Simulation summary

According to hybrid DFT (HSE06), neutral As$_{Sb}$ (site 3 of 3) in AlGa$_{6}$As$_{4}$Sb$_{3}$ (P1, no. 1) (28-atom host supercell) has a calculated largest eigenvalue gap in the neighborhood of the Fermi level of 0.952 eV and a calculated HOMO-LUMO gap of 0.952 eV.
At the SCAN level, Si$_{7}$CGe$_{6}$ (R3, no. 146) shows a calculated largest eigenvalue gap in the neighborhood of the Fermi level of 0.829 eV and a calculated HOMO-LUMO gap of 0.829 eV.
At the DFT (PBEsol) level, ordered Mg$_{0.4}$Cd$_{0.6}$S$_{0.8}$Te$_{0.2}$ (R3m, no. 160) shows a calculated largest eigenvalue gap in the neighborhood of the Fermi level of 0.302 eV and a calculated HOMO-LUMO gap of 0.302 eV.
At the DFT (PBEsol) level, Te$_{Zn}$ in monoclinic zinc tungstate (on 1 of 4 sublattice sites) shows a calculated largest eigenvalue gap in the neighborhood of the Fermi level of 2.135 eV and a calculated HOMO-LUMO gap of 0.000 eV.
At the hybrid DFT (HSE06) level, MnRbO$_{6}$I (P312, no. 149) shows a calculated largest eigenvalue gap in the neighborhood of the Fermi level of 3.537 eV, a calculated HOMO-LUMO gap of 3.537 eV and a maximum atom-resolved spin moment of 2.958 Bohr magnetons.
At the hybrid DFT (HSE06) level, P$_{Se}$ (site 1 of 3) in ordered Mg$_{0.2}$Hg$_{0.8}$Se (F222, no. 22) (on 1 of 15 sublattice sites) shows a calculated largest eigenvalue gap in the neighborhood of the Fermi level of 0.341 eV and a calculated HOMO-LUMO gap of 0.000 eV.
According to HISS, Te substituting for S (site 2 of 3) in Cu2ZnSnS3Se (P1) (1 in 12) has a calculated largest eigenvalue gap in the neighborhood of the Fermi level of 1.791 eV and a calculated HOMO-LUMO gap of 1.791 eV.
At the B3LYP level, Mg$_{Zn}$ (next to 4 Se) in ordered Hg$_{0.25}$Zn$_{0.75}$Se$_{0.5}$Te$_{0.5}$ (P3m1, no. 156) (on 1 of 12 sublattice sites) shows a calculated largest eigenvalue gap in the neighborhood of the Fermi level of 0.723 eV and a calculated HOMO-LUMO gap of 0.723 eV.
At the hybrid DFT (HSE06) level, Cd$_{Al}$ (next to 1 As and 3 P) in Al$_{6}$P$_{5}$As (C222, no. 21) (on 1 of 24 sublattice sites) shows a calculated largest eigenvalue gap in the neighborhood of the Fermi level of 2.003 eV and a calculated HOMO-LUMO gap of 0.000 eV.
At the hybrid DFT (HSE06) level, neutral Li$_{i}$ in ZnFrAs (P6$_{3}$/mmc, no. 194) (24-atom host supercell) shows a calculated largest eigenvalue gap in the neighborhood of the Fermi level of 0.206 eV and a calculated HOMO-LUMO gap of 0.000 eV.
According to AM05, Se substituting for As (site 5 of 5) in GaAl5As5Sb (Pm) (1 in 20) has a calculated largest eigenvalue gap in the neighborhood of the Fermi level of 0.713 eV and a calculated HOMO-LUMO gap of 0.000 eV.
At the CAM-B3LYP level, NaIBr$_{3}$ (P-1, no. 2) shows a calculated largest eigenvalue gap in the neighborhood of the Fermi level of 5.420 eV and a calculated HOMO-LUMO gap of 5.420 eV.
At the TPSS level, neutral Hf$_{Ge}$ in HfGe$_{3}$Si$_{2}$N$_{8}$ (R3m, no. 160) (28-atom host supercell) shows a calculated largest eigenvalue gap in the neighborhood of the Fermi level of 1.907 eV and a calculated HOMO-LUMO gap of 1.907 eV.
According to hybrid DFT (HSE06), Pb$_{Sn}$ in ordered Sn$_{0.125}$Ge$_{0.625}$Si$_{0.25}$ (Pmm2, no. 25) (on 1 of 4 sublattice sites) has a calculated largest eigenvalue gap in the neighborhood of the Fermi level of 0.477 eV and a calculated HOMO-LUMO gap of 0.477 eV.
At the CAM-B3LYP level, Ni$_{Ta}$ in M-type lutetium tantalate (on 1 of 4 sublattice sites) (remark: doubtful) shows a calculated largest eigenvalue gap in the neighborhood of the Fermi level of 3.648 eV.
At the r2SCANh level, Cu2CdSnTe4 (I-42m) (remark: doubtful) shows a calculated largest eigenvalue gap in the neighborhood of the Fermi level of 0.680 eV.
Experiment gives undoped CuSiO3 (dehydrated dioptase, R-3) a band gap of 3.52 eV (powder, 300 K, UV-VIS reflectance). According to hybrid DFT (HSE06), Mo$_{Si}$ in copper metasilicate (CuSiO$_{3}$) (Pmma, no. 51) (on 1 of 8 sublattice sites) (remark: not the ground state; doubtful) has a calculated largest eigenvalue gap in the neighborhood of the Fermi level of 1.749 eV, a calculated HOMO-LUMO gap of 1.663 eV, a net magnetic moment of the simulation cell (spin only) of 6 Bohr magnetons and a maximum atom-resolved spin moment of 1.429 Bohr magnetons.
Experimentally, undoped As2Se3 (amorphous) has an optical gap of 1.76 eV (298 K, Tauc gap). According to PBEsol+SOC, Ti$_{As}$ (6-fold site) in arsenic triselenide (As$_{2}$Se$_{3}$) (C2/m, no. 12) (12.5% Ti substitution) (remark: doubtful: the moment doesn't fit the electron count, so bands are partly filled on this k-mesh) has a calculated largest eigenvalue gap in the neighborhood of the Fermi level of 0.671 eV and a calculated HOMO-LUMO gap of 0.000 eV.
According to hybrid DFT (HSE06), Na$_{3}$Ba$_{3}$SbBi$_{2}$ (P31m, no. 157) has a calculated largest eigenvalue gap in the neighborhood of the Fermi level of 1.108 eV and a calculated HOMO-LUMO gap of 1.108 eV.
In the lab, undoped Cu2ZnGeS4 (I-4) shows a band gap of 2.07 eV (300 K, optical transmission). At the hybrid DFT (HSE06) level, Bi$_{Ge}$ in kesterite-type copper zinc germanium sulfide (on 1 of 4 sublattice sites) shows a calculated largest eigenvalue gap in the neighborhood of the Fermi level of 1.140 eV and a calculated HOMO-LUMO gap of 0.000 eV.
At the PBEsol0 level, B$_{C}$ in magnesium cyanamide (MgCN$_{2}$) (P6$_{3}$/mmc, no. 194) (12.5% B substitution) shows a calculated largest eigenvalue gap in the neighborhood of the Fermi level of 4.384 eV, a calculated HOMO-LUMO gap of 0.000 eV, a net magnetic moment of the simulation cell (spin only) of 1 Bohr magnetons and a maximum atom-resolved spin moment of 0.202 Bohr magnetons.
According to AK13, WBa$_{2}$O$_{3}$F$_{4}$ (Cc, no. 9) has a calculated largest eigenvalue gap in the neighborhood of the Fermi level of 4.278 eV and a calculated HOMO-LUMO gap of 4.278 eV.
According to DFT (r2SCAN), neutral Vac$_{Ba}$ in Cr$_{2}$CaBa$_{2}$O$_{6}$ (I4/mmm, no. 139) (44-atom host supercell) has a calculated largest eigenvalue gap in the neighborhood of the Fermi level of 0.237 eV and a calculated HOMO-LUMO gap of 0.000 eV.
At the HISS level, Ti$_{3}$Ba$_{4}$O$_{10}$ (Fmm2, no. 42) shows a calculated largest eigenvalue gap in the neighborhood of the Fermi level of 4.575 eV and a calculated HOMO-LUMO gap of 4.575 eV.
According to hybrid DFT (HSE06), neutral Te$_{Se}$ (site 2 of 2) in ordered CdSe$_{0.75}$Te$_{0.25}$ (P-4m2, no. 115) (32-atom host supercell) has a calculated largest eigenvalue gap in the neighborhood of the Fermi level of 1.334 eV and a calculated HOMO-LUMO gap of 1.334 eV.
At the DFT (PBEsol) level, Ta$_{W}$ (next to 5 S and 1 Te) in a sheet of ordered WS$_{1.5}$Te$_{0.5}$ (on 1 of 12 sublattice sites) (remark: doubtful: the cell isn't fully relaxed) shows a calculated largest eigenvalue gap in the neighborhood of the Fermi level of 1.505 eV and a calculated HOMO-LUMO gap of 0.000 eV.
At the hybrid DFT (HSE06) level, Bi replacing Al in rhombohedral Al6Ge5 (R-3c) (2.78% Bi-doped) shows a calculated largest eigenvalue gap in the neighborhood of the Fermi level of 0.412 eV and a calculated HOMO-LUMO gap of 0.412 eV.
At the DFT (r2SCAN) level, HP2-silicon disulfide shows a calculated largest eigenvalue gap in the neighborhood of the Fermi level of 3.036 eV and a calculated HOMO-LUMO gap of 3.036 eV.
At the hybrid DFT (HSE06) level, a neutral O vacancy (next to 3 Sc) in Y2LuScO6 (P-6m2) (30-atom cell) shows a calculated largest eigenvalue gap in the neighborhood of the Fermi level of 2.332 eV and a calculated HOMO-LUMO gap of 1.716 eV.
At the hybrid DFT (HSE06) level, Se substituting for Cl in Ba4As2ClI (P2/m) (1 in 4) shows a calculated largest eigenvalue gap in the neighborhood of the Fermi level of 1.121 eV, a calculated HOMO-LUMO gap of 0.569 eV, a net magnetic moment of the simulation cell (spin only) of 1 Bohr magnetons and a maximum atom-resolved spin moment of 0.516 Bohr magnetons.
At the GW (G₀W₀@PBE) level, ordered Mg$_{0.5}$Hg$_{0.5}$Se$_{0.5}$Te$_{0.5}$ (Pmm2, no. 25) shows a calculated largest eigenvalue gap in the neighborhood of the Fermi level of 0.887 eV and a calculated HOMO-LUMO gap of 0.887 eV.
According to hybrid DFT (HSE06), yttrium fluoride (YF$_{3}$) (P-3c1, no. 165) has a calculated largest eigenvalue gap in the neighborhood of the Fermi level of 9.979 eV and a calculated HOMO-LUMO gap of 9.979 eV.